DFT results

According to LDA, the (110) surface of Ag5Al2 [I4/mmm] (6.5 Å film) (remark: doubtful) has a DOS near E_F (about ±0.2 eV) of 0.273 states/eV per atom.
According to PBEsol, Sr2P [R-3m] has a mean atomic volume of 41 Å3/atom.
According to r2SCAN, the (001) face of γ-TaNO (12.8 Å film) has an average nearest-neighbor distance ⟨d_NN⟩ of 1.936 Å, a slab thickness d between the centres of the outermost atoms of 11.13 Å and a shortest interatomic contact of 1.872 Å.
At the PET-OMAD-S (machine-learned potential) level, the neutral Ru_Hf defect in HfRuRhIn [F-43m] (32-atom cell, from the pure elements) shows a formation energy of 3.8 eV.
As measured, BaZrO3 (cubic perovskite, Pm-3m) has a band gap of 4.76 eV (UV-visible transmittance). According to LDA, BaZrO3 [Imma] has a computed width of the largest electronic gap close to E_F of 3.135 eV and a computed occupied-unoccupied gap of 3.135 eV.
According to r2SCAN+SOC, the neutral V_Nb defect (next to 2 Nb and 6 Ru) in Nb2Ru [P-3m1] (54-atom cell, Ru-rich) has a formation energy of 2.6 eV.
At the MACE-MPA-0 (machine-learned potential) level, the neutral V_Se defect in a sheet of BiSeBr (36-atom cell, from the pure elements) shows a formation energy of 2.2 eV.
At the r2SCAN+SOC level, a neutral Cu-on-Rh antisite in IrRhCuSi [F-43m] (32-atom cell) (remark: doubtful: the average over energy may be far from the value at the Fermi level itself, and can even change the other way) shows a DOS near E_F (about ±0.4 eV) of 0.343 states/eV per atom.
According to r2SCAN, the Ni_Ge defect in tetragonal MoGe2 (1 in 18) has a DOS near E_F (about ±0.4 eV) of 0.392 states/eV per atom.
According to HSEsol, the (11-20) face of WMoCrC3 [P3m1] (7.1 Å film) (remark: doubtful: it includes the strain energy of another functional's geometry) has a surface energy per unit area of 4.0 J/m2.
According to PBEsol, the neutral V_Pd defect in Ca3Pd4Al4 [I-42m] (33-atom cell, from the pure elements) has a formation energy of 1.7 eV.
At the HSE06 level, the (11-20) face of CaZnPH [R-3m] (9.9 Å film) shows a computed energy band gap of 1.9 eV.
According to vdW-DF-C09, Pd substituting for Ni in Ni3In [P63/mmc] (1 in 18) has a DOS near E_F (about ±0.4 eV) of 1.202 states/eV per atom, a spin polarisation in the vicinity of the Fermi level of -17.43 % and a maximum local spin moment of 0.183 Bohr magnetons.
At the HSE06 level, the neutral V_Y defect in YAgAl [P31m] (54-atom cell) shows a DOS near E_F (about ±0.4 eV) of 0.459 states/eV per atom.
According to r2SCAN+rVV10, the neutral Ti_Te defect (next to 3 Mn) in TiMnTe4 [P-3m1] (24-atom cell) (remark: doubtful) has an average outward movement of the atoms coordinating the defect site of 0.282 Å and a largest host-atom relaxation distance of 0.383 Å.
At the PET-MAD-S 1.6 (machine-learned potential) level, the neutral V_Cs defect in CsMg3CdAs3 [Pmm2] (32-atom cell, from the pure elements) shows a formation energy of 3.0 eV.
At the r2SCAN level, a neutral Au vacancy in ZrNiAuAl [P-6m2] (32-atom cell) shows an average outward movement of the atoms coordinating the defect site of -0.070 Å and a largest host-atom relaxation distance of 0.193 Å.
At the HSE06 level, the (110) face of Ni4ZnAl3 [P4/mmm] (6.1 Å film) (remark: doubtful: it includes the strain energy of another functional's geometry) shows a surface energy per unit area of 1.7 J/m2.
According to PBEsol, MnFe2Ga [Immm] (remark: doubtful: it relaxed to a cell whose proportions differ from the given one's by over 8%) has a DOS near E_F (about ±0.2 eV) of 1.001 states/eV per atom, an average band velocity magnitude at E_F of 2.002 10⁵ m/s, a spin polarisation in the vicinity of the Fermi level of 24.51 % and a maximum local spin moment of 2.025 Bohr magnetons.
According to vdW-DF-C09, the neutral Li_i defect in AgTlI2 [I4/mcm] (32-atom cell, from the pure elements) (remark: doubtful: it includes the strain energy of another functional's geometry) has a formation energy of -0.4 eV.
At the PBEsol level, the (110) face of Fe3Al2B2 [Cmmm] (11.4 Å film) shows a net magnetization of 0.4 μ_B/atom.
At the PBEsol level, the (11-20) face of AlSiCN [P3m1] (6.2 Å film) shows a computed energy band gap of 2.1 eV.
At the HSE06 level, the (100) face of Rb2PdH4 [I4/mmm] (12.0 Å film) shows an ionization energy of 5.4 eV.
According to r2SCAN, the (010) face of double perovskite Sc2MnNiO6 (10.7 Å film) (remark: not the ground state) has a CBM depth below vacuum of 4.6 eV.